First-principles data

Formula & Symmetry & System & Theory & Remark & Result & experimental value \\
\hline
GeSi2N4 & Pm & +1.6% biaxial strain in the (001) plane & PBE0@PBE & - & calculated minimum direct band gap 5.745 eV & - \\
cubic GaAs & - & +4.5% shear strain between [110] and [001] & DFT (PBEsol) & - & E(ε) − E(0) 7.702 meV atom⁻¹; shear stress τ 2.385 GPa & - \\
cubic WNiSr2O6 & - & -0.8% biaxial strain in the (111) plane & DFT (PBEsol) & doubtful & orientationally averaged effective hole mass (harmonic average) 0.688 m₀ & - \\
HgCdSTe & Pmm2 & +1% biaxial strain in the (001) plane & DFT (PBE) & - & V/N 31.5 Å³/atom & - \\
orthorhombic GeSe & - & - & DFT-LDA & - & formation energy per atom -0.21 eV/atom & formation enthalpy -50.3 kJ/mol (298.15 K) \\
Si-III & - & at 4.5 GPa & WC & - & calculated electronic band gap 0.00 eV & Si (Ia-3) at ambient pressure: band gap 0.03 eV (far-infrared transmission) \\
HfZrPb2O6 & R3m & -0.8% uniaxial strain along [0001] & r2SCAN meta-GGA & - & lattice parameter a 5.879 Å; cell parameter along the c axis 14.46 Å; ρ_calc 8.981 g/cm³; mean nearest-neighbour distance 2.111 Å; mean transverse strain ε_trans 0.191 % & - \\
PbTiBa2O6 & Amm2 & -1.5% uniaxial strain along [100] & MACE-MPA-0+D3(BJ) (machine-learned potential) & - & E(ε) − E(0) 1.730 meV atom⁻¹; axial stress under uniaxial loading (tensile positive) -2.483 GPa & - \\
ZnCdNi2O4 & Cm & - & DFT (PBE) & not the ground state & V/N 12.6 Å³/atom & - \\
ZrSiC2 & P3m1 & - & HSE06@PBE & - & calculated minimum direct band gap 1.426 eV & - \\
Al2AsSb & R3m & -1.5% biaxial strain in the (0001) plane & DFT (PBE) & - & V/N 26.2 Å³/atom & - \\
Cs3Cl2Br & Immm & -3.6% uniaxial strain along [100] & HSE06 hybrid DFT & - & calculated electronic band gap 5.80 eV & - \\
Ni2LuB2C & I4/mmm & - & r2SCAN meta-GGA & - & density of states within about 0.2 eV of the Fermi energy 0.475 states/eV per atom & - \\
Pt2Rh & P-3m1 & +1.5% biaxial strain in the (0001) plane & revPBE & - & density of states within about 0.2 eV of the Fermi energy 1.895 states/eV per atom; average electron speed at the Fermi level 3.525 10⁵ m/s & - \\
Co2PtPdSi2 & P-4m2 & +4.5% uniaxial strain along [001] & DFT (PBEsol) & - & V/N 13.8 Å³/atom & - \\
hexagonal close-packed Pb & - & - & DFT (PBEsol) & - & lowest zone-center optical phonon frequency (negative if imaginary) 27.84 cm-1 & - \\
Al4Se3S & P3m1 & - & rSCAN & - & CBM effective mass 0.71 m₀ & - \\
Al24MnCr & C2/m & - & DFT (PBE) & - & largest atomic spin magnetic moment 0.000 Bohr magnetons & - \\
Ti2ZnP2Cl2 & Cm & - & PET-OMat-S (machine-learned potential) & - & bulk modulus 40 GPa & - \\
Ta2MoTiSi4 & Pmm2 & - & r2SCAN meta-GGA & - & calculated electronic band gap 0.00 eV & - \\
half-Heusler NiVSb & - & - & DFT (PBEsol) & - & lattice parameter a 5.816 Å; ρ_calc 7.811 g/cm³; mean nearest-neighbour distance 2.519 Å & a = 5.78 Å (half-Heusler) \\
Al3Sc2Y2N7 & R-3m & +2.4% biaxial strain in the (0001) plane & DFT (PBE) & - & calculated electronic band gap 0.42 eV & - \\
Al2Au6Gd3 & Im-3m & - & PBE+U & - & formation energy per atom -0.62 eV/atom & - \\
GaAuTe2 & P4/nmm & +3% biaxial strain in the (001) plane & DFT (PBEsol) & - & calculated electronic band gap 0.00 eV & - \\